Computed values

Within r2SCAN, beta-MoB (Cmcm) (axes c < a < b) is found to have a cell length a of 3.147 Å, a lattice constant b of 8.493 Å and a lattice parameter c of 3.083 Å. Experiment gives it a = 3.142, b = 8.496, c = 3.072 Å (on the paper's own axes).

Within PBEsol, polar Pca2₁ HfO<sub>2</sub> containing Pb on 9.38% of cation sites together with compensating O-site vacancies on 4.69% of O sites (no applied stress, one SQS realization with cell contents Hf<sub>29</sub>Pb<sub>3</sub>O<sub>61</sub>) (remark: not checked against measurements) is found to have a cell length a of 5.279 Å, a b of 5.013 Å and a lattice constant c of 5.108 Å.

Within LDA, wurtzite ZnO with 2.08% of the anions replaced by S (fully relaxed Zn<sub>48</sub>O<sub>47</sub>S supercell) (remark: not checked against measurements) is found to have a cell length a of 3.198 Å and a lattice constant c of 5.173 Å.

Within LDA, wurtzite Al<sub>0.75</sub>Sc<sub>0.25</sub>N with 8.33% La on the cation sublattice ((0001) film, -1% biaxial strain, one Al<sub>32</sub>Sc<sub>12</sub>La<sub>4</sub>N<sub>48</sub> SQS) (remark: not checked against measurements) is found to have a cell length a of 3.239 Å and a lattice constant c of 5.082 Å.

wurtzite Al<sub>0.75</sub>Sc<sub>0.25</sub>N in which Ti replaces 8.33% of the cations and C replaces 8.33% of the anions (no applied stress, one SQS realization with cell contents Al<sub>32</sub>Sc<sub>12</sub>Ti<sub>4</sub>C<sub>4</sub>N<sub>44</sub>) was studied in r2SCAN (remark: not checked against measurements), where its cell length a equals 3.264 Å and its lattice constant c equals 4.977 Å.

polar Pca2₁ ZrO<sub>2</sub> containing Ca on 9.38% of cation sites together with compensating O-site vacancies on 4.69% of O sites (no applied stress, one SQS realization with cell contents Zr<sub>29</sub>Ca<sub>3</sub>O<sub>61</sub>) was studied in HSE06 (remark: not checked against measurements; the polar phase is strongly distorted), where its cell length a equals 5.217 Å, its b equals 5.115 Å and its lattice constant c equals 5.120 Å.

wurtzite Al0.75Sc0.25N with La on 16.7% of the cation sites (stress-free, one quasi-random Al28Sc12La8N48 cell) was studied in r2SCAN (remark: not checked against measurements), where its cell length a equals 3.370 Å and its lattice constant c equals 5.220 Å.

Within PBEsol, wurtzite-structure Al<sub>0.67</sub>Sc<sub>0.33</sub>N containing 4.17 at.% magnesium and 4.17 at.% titanium relative to total cations (no applied stress, one SQS realization with cell contents Al<sub>28</sub>Sc<sub>16</sub>Ti<sub>2</sub>Mg<sub>2</sub>N<sub>48</sub>) (remark: not checked against measurements) is found to have a cell length a of 3.294 Å and a lattice constant c of 4.953 Å.

Within LDA, AlN constrained to the flat-layered hexagonal structure with B (8.33% of total cations) progressively filling consecutive cation layers stacked along [0001] (fully relaxed Al<sub>44</sub>B<sub>4</sub>N<sub>48</sub> supercell) (remark: not checked against measurements) is found to have a cell length a of 3.222 Å and a lattice constant c of 4.170 Å.

Within LDA, B-doped layered hexagonal AlN (16.7% of cation sites, layers held flat) (-1% biaxial strain relative to the wurtzite phase's (0001) plane, one Al<sub>40</sub>B<sub>8</sub>N<sub>48</sub> SQS cell) (remark: not checked against measurements) is found to have a cell length a of 2.972 Å and a lattice constant c of 4.816 Å.

polar orthorhombic (Pca21) HfO2 with Y on 3.12% of the cation sites and Ta on 3.12% of the cation sites (stress-free, one quasi-random Hf30YTaO64 cell) was studied in r2SCAN+rVV10 (remark: not checked against measurements), where its cell length a equals 5.236 Å, its b equals 5.024 Å and its lattice constant c equals 5.050 Å.

polar orthorhombic (Pca21) HfO2 with Ti on 6.25% of the cation sites ((111) film at 0% biaxial strain, one quasi-random Hf30Ti2O64 cell) was studied in r2SCAN+rVV10 (remark: not checked against measurements), where its cell length a equals 5.224 Å, its b equals 4.996 Å and its lattice constant c equals 5.027 Å.

Within LDA, polar orthorhombic (Pca21) Hf0.5Zr0.5O2 with N on 1.56% of the anion sites and F on 1.56% of the anion sites (no applied stress, one SQS realization with cell contents Hf<sub>16</sub>Zr<sub>16</sub>O<sub>62</sub>NF) (remark: not checked against measurements) is found to have a cell length a of 5.198 Å, a b of 5.001 Å and a lattice constant c of 5.022 Å.

Within r2SCAN+rVV10, w-AlN with 25% of the cation sites occupied by Mg and 25% by Zr (dopants filling adjacent c-planes in sequence) (fully relaxed Al<sub>24</sub>Mg<sub>12</sub>Zr<sub>12</sub>N<sub>48</sub> supercell) (remark: not checked against measurements) is found to have a cell length a of 3.273 Å and a lattice constant c of 5.251 Å.

Within r2SCAN, MoSi2-type Zr2Pd (I4/mmm) is found to have a cell length a of 3.333 Å and a lattice parameter c of 10.817 Å. Experiment gives Zr2Pd (I4/mmm) a = 3.306, c = 10.894 Å (MoSi2 type).

rutile TiO2 with 1 La for Ti and 1 F for O in 16 formula units (lowest arrangement found, stress-free, space group Cm, the ideal rutile cell's axes a ≤ b) was studied in PBEsol (remark: not checked against measurements; the rutile cell is partly reconstructed; the rutile cell can't hold a distortion that may lower it), where its a-axis length equals 4.635 Å, its lattice constant b equals 4.645 Å, its lattice parameter c equals 3.009 Å, its unit-cell volume per formula unit (V/Z) equals 32.38 Å^3 and its largest departure of a unit-cell angle from 90° equals 1.7 degrees.

Ga-doped layered hexagonal Al<sub>0.75</sub>Sc<sub>0.25</sub>N (8.33% of cation sites, layers held flat) (-1% biaxial strain relative to the wurtzite phase's (0001) plane, one Al<sub>32</sub>Sc<sub>12</sub>Ga<sub>4</sub>N<sub>48</sub> SQS cell) was studied in r2SCAN+rVV10 (remark: not checked against measurements), where its cell length a equals 3.191 Å and its lattice constant c equals 4.565 Å.

Within r2SCAN+rVV10, perovskite-phase SrTiO<sub>3</sub> with La occupying 1 of the Sr sites and Al occupying 1 of the Ti sites in 4 formula units (lowest-energy configuration found, (001) film under -2% biaxial strain, space group P2, pseudocubic axes with a ≤ b) (remark: not checked against measurements; for one orientation of the dopants) is found to have an a-axis length of 3.788 Å, a lattice constant b of 3.788 Å, a lattice parameter c of 3.944 Å, a unit-cell volume per formula unit (V/Z) of 56.58 Å^3 and a mean octahedron–anion–octahedron bond angle of 170.9 degrees.

InTaSe2 (P-6m2) was studied in PBEsol (remark: the lattice has imaginary phonons at 295 K in one or more functionals), where its cell length a equals 3.386 Å and its lattice parameter c equals 9.262 Å.

wurtzite AlN with Ti on 8.33% of the cation sites and C on 8.33% of the anion sites (stress-free, one quasi-random Al44Ti4C4N44 cell) was studied in r2SCAN (remark: not checked against measurements), where its cell length a equals 3.141 Å and its lattice constant c equals 4.983 Å.

polar Pca2₁ ZrO<sub>2</sub> containing Gd on 6.25% of cation sites together with compensating O-site vacancies on 1.56% of O sites ((111) film, +2% biaxial strain, one Zr<sub>30</sub>Gd<sub>2</sub>O<sub>63</sub> SQS) was studied in r2SCAN+rVV10 (remark: not checked against measurements), where its cell length a equals 5.318 Å, its b equals 5.129 Å and its lattice constant c equals 5.162 Å.

Within r2SCAN+rVV10, polar Pca2₁ Hf<sub>0.5</sub>Zr<sub>0.5</sub>O<sub>2</sub> containing Lu on 6.25% of cation sites together with compensating O-site vacancies on 1.56% of O sites ((111) film, -2% biaxial strain, one Hf<sub>15</sub>Zr<sub>15</sub>Lu<sub>2</sub>O<sub>63</sub> SQS) (remark: not checked against measurements) is found to have a cell length a of 5.204 Å, a b of 5.016 Å and a lattice constant c of 5.064 Å.

Within PBEsol, rocksalt-structured Al<sub>0.67</sub>Sc<sub>0.33</sub>N with substitutional Ga at a cation fraction of 33.3% (no applied stress, one SQS realization with cell contents Sc<sub>16</sub>Al<sub>16</sub>Ga<sub>16</sub>N<sub>48</sub>) is found to have a cell length a of 4.264 Å.

layered hexagonal AlN co-doped with 12.5 cat% Ca and 12.5 cat% Hf, held flat (no applied stress, one SQS realization with cell contents Al<sub>36</sub>Ca<sub>6</sub>Hf<sub>6</sub>N<sub>48</sub>) was studied in PBEsol (remark: not checked against measurements), where its cell length a equals 3.435 Å and its lattice constant c equals 4.339 Å.